PET-OMAD-S (machine-learned potential) predicts that SnSi5 (space group P3m1) (-1.2% biaxial strain in the (0001) plane) has a wavenumber of the lowest-lying optical phonon at the Brillouin zone centre (negative if imaginary) of 52.54 cm^-1.

DFT-PBE predicts that SnSi3O8 (space group C2/m) (-1% biaxial strain in the (010) plane) has a harmonic mean of the directional hole effective masses of 1.346 m_0, an energy relative to the unstrained structure of 2.577 meV per atom and a direction-averaged in-plane stress σip (positive for tension) of -4.284 GPa.

DFT-r2SCAN gives tetragonal Si (space group I4/mmm) (initial space group: Immm) an average volume per atom of 14.0 Å³/atom. Measurements on Si (Fd-3m) find a volume of 20.02 Å³/atom (300 K, diffraction).

DFT-HSE06 gives moissanite-6H (SiC) (+1.5% strain applied along the [0001] axis) a calculated minimum direct band gap of 4.125 eV. Experiment gives unstrained SiC (3C, F-43m) a smallest direct gap of 6.0 eV (298 K).

PET-MAD-S 1.6 (machine-learned potential) gives Cd5Ga3 (space group Pmmm) (+2% biaxial strain in the (010) plane) an average volume per atom of 20.8 Å³/atom.

WC gives tetragonal RbFeBr4 (space group P4/mmm) (remark: doubtful: it includes the strain energy of another functional's geometry) a ΔHf of -0.93 eV atom⁻¹.

PBE+D3(BJ) gives hexagonal ordered W0.5Mo0.5Se2 (space group P-6m2) (-0.75% biaxial strain parallel to (0001)) (remark: without LO-TO splitting) a highest Γ-point phonon frequency of 350 cm^-1.

DFT-PBE predicts that zinc blende GaAs (space group F-43m) (remark: doubtful: the gap is so narrow that the bands may be crossed or inverted) has a calculated band-gap energy of 0.13 eV. Measurements on it find a band gap of 1.42 eV (cubic, direct).

DFT-PBEsol predicts that orthorhombic LiMnRhO4 (space group Imma) has a largest Mn–ligand distance in the first coordination shell of 1.922 Å.

DFT (LDA) gives monoclinic ordered In0.2Ga0.4Al0.4P (space group Cm) (using the InGa2Al2As5 cell parameters) an electron effective mass m* of 0.09 m_0.

DFT-PBEsol gives HfSiO4 (space group P-421m) (at 2.5 GPa) an electron effective mass m* of 1.57 m_0.

PET-OMat-S (machine-learned potential) gives trigonal ordered Al0.5Ga0.5N (space group P3m1) a ΔHf of -0.98 eV atom⁻¹.